Calculated properties

## Sr$_{2}$CeO$_{4}$(1 0 0) surface (space group Pbam), 12.1 Å film
SevenNet-0 (machine-learned potential) results
surface energy σ: 0.96 J m⁻²

## Ca$_{3}$PbH$_{2}$(1 1 0) surface (space group Cmcm), 6.9 Å film
DFT-r2SCAN results
calculated band-gap energy: 0.00 eV

## CaYCuTe$_{3}$ (space group P2$_{1}$/m)
BLYP results
remark: doubtful: it includes the strain energy of another functional's geometry
formation energy from the elements: -1.20 eV atom⁻¹

## μ-Ta$_{6}$Ni$_{7}$
DFT-PBEsol results
formation energy from the elements: -0.29 eV atom⁻¹

## SrZnOTe(11$\bar{2}$0) surface (space group P6$_{3}$mc), 8.3 Å film
N12 results
electron affinity χ: 2.10 eV

## AsS (space group C2/m), V$_{S}$[0], 36-atom cell, As-rich
PET-MAD-S 1.6 (machine-learned potential) results
remark: doubtful: it includes the strain energy of another functional's geometry
formation enthalpy: 1.43 eV

## Pt$_{3}$Se$_{4}$Te$_{2}$, 2D form
DFT (LDA) results
remark: doubtful
electron affinity χ: 4.22 eV

## Ni3AuSb8 (space group R-3), neutral Sb-on-Au antisite, 48-atom cell, from the pure elements
DFT-r2SCAN results
formation enthalpy: 0.80 eV

## Pb$_{4}$S$_{3}$Se(0 1 0) surface (space group P2$_{1}$/m), 8.4 Å film
DFT-HSE06 results
calculated band-gap energy: 1.95 eV

## Zn$_{3}$Se$_{2}$Te (space group P31m)
MACE-MPA-0 (machine-learned potential) results
mean atomic volume: 25.7 Å³ per atom

## Hf$_{2}$ZrTaS$_{8}$ (space group P2/m)
rVV10 results
DOS within ~0.4 eV of E$_{F}$: 0.303 states/eV per atom

## tetradymite (Bi$_{2}$Te$_{2}$S) (space group R$\bar{3}$m)
DFT (LDA) results
calculated widest gap in the density of states around E$_{F}$: 0.226 eV
calculated energy separation between the highest filled and lowest empty states: 0.226 eV
experimental value: band gap 0.22 eV (polycrystal, from the Seebeck coefficient against temperature)

## SrCO$_{3}$ (space group Imm2), B$_{C}$, 1 in 8
DFT-PBEsol results
net magnetic moment of the simulation cell (spin only): 1 μ_B
largest atomic spin magnetic moment: 0.228 μ_B

## ZrTi$_{4}$Ir(1 0 0) surface (space group C2/m), 4.0 Å film
DFT-HSE06 results
work function: 3.79 eV

## Ni$_{6}$Ge$_{2}$Si (space group P$\bar{6}$2m)
optPBE-vdW results
remark: doubtful: it includes the strain energy of another functional's geometry
formation energy from the elements: -0.33 eV atom⁻¹

## CaPtAs (space group P$\bar{6}$m2)
PET-MAD-S 1.6 (machine-learned potential) results
mean atomic volume: 21.5 Å³ per atom

## HfZrO$_{4}$ (space group I4$_{1}$md), Cu$_{i}$[0], 24-atom cell, from the pure elements
MS-PBEl results
remark: doubtful: it includes the strain energy of another functional's geometry
formation enthalpy: 5.78 eV

## Sc$_{3}$ZrO (space group Pm$\bar{3}$m), V$_{Zr}$[0], 40-atom cell, from the pure elements
DFT-PBEsol results
formation enthalpy: 0.88 eV

## beta-Ga$_{2}$Se$_{3}$ (space group Cc), Co$_{Ga}$ (site 2 of 2), 1 in 12
DFT-PBEsol results
remark: doubtful
calculated widest gap in the density of states around E$_{F}$: 0.262 eV
experimental value: undoped Ga2Se3 (β, Cc): band gap 1.98 eV (300 K, electrical)

## Ca$_{2}$HfO$_{4}$(1 0 0) surface (space group Pbam), 8.5 Å film
DFT-PBEsol results
electron affinity χ: 3.26 eV

## TiGeO4 (space group C2/m), (100) surface, 14.0 Å film
DFT-PBEsol results
surface energy σ: 1.24 J m⁻²

## Ra2ZrO4 (space group I4/mmm), neutral Ra vacancy, 35-atom cell
mBEEF results
net magnetic moment of the simulation cell (spin only): 2 μ_B
largest atomic spin magnetic moment: 0.212 μ_B

## ScZr$_{4}$Se$_{8}$ (space group R$\bar{3}$m)
DFT-HSE06 results
DOS within ~0.4 eV of E$_{F}$: 0.336 states/eV per atom

## NaRhS2 (space group P-3m1)
DFT-PBEsol results
hole conductivity effective mass (directional harmonic mean): 1.283 m_0
shear modulus (VRH average): 37.21 GPa
Young's modulus E in the Hill approximation: 95.51 GPa
C11: 153.7 GPa
C12: 57.14 GPa

## Si8C6SnGe (space group Pm)
PET-OMat-S (machine-learned potential) results
ω$_{max}$(Γ) of the simulation cell: 789.3 1/cm

## In5NP2As2 (space group Cm), (010) surface, 6.1 Å film
HISS results
electron affinity χ: 4.01 eV

## CsFeGaF$_{6}$ (space group P312), O$_{i}$[0], 27-atom cell
DFT-PBEsol results
calculated widest gap in the density of states around E$_{F}$: 1.208 eV
calculated energy separation between the highest filled and lowest empty states: 0.000 eV

## PtSbAs (space group P2$_{1}$3)
SevenNet-l3i5 (machine-learned potential) results
shear modulus (VRH average): 34.63 GPa
Young's modulus E in the Hill approximation: 94.16 GPa
C11: 163.9 GPa
C12: 85.86 GPa
C44: 31.98 GPa
Poisson's ratio (Voigt–Reuss–Hill average): 0.360

## Sc3RuRh2Ga3 (space group P-62m), (10-10) surface, 18.9 Å film
DFT-HSE06 results
remark: doubtful: it includes the strain energy of another functional's geometry
surface energy σ: 1.69 J m⁻²

## In6GaBi2, (001) film, about 8 Å thick (on the ordered crystal's own axes)
N12-SX results
DOS within ~0.2 eV of E$_{F}$: 0.401 states/eV per atom

## Sr$_{2}$Pt$_{2}$In(0 1 0) surface (space group C2/c), 11.9 Å film
GAM results
remark: doubtful: it includes the strain energy of another functional's geometry
surface energy σ: 0.76 J m⁻²

## AuCuIn$_{2}$Te$_{4}$ (space group I$\bar{4}$2m)
DFT-r2SCAN results
cell length a: 6.390 Å
unit cell dimension c: 12.48 Å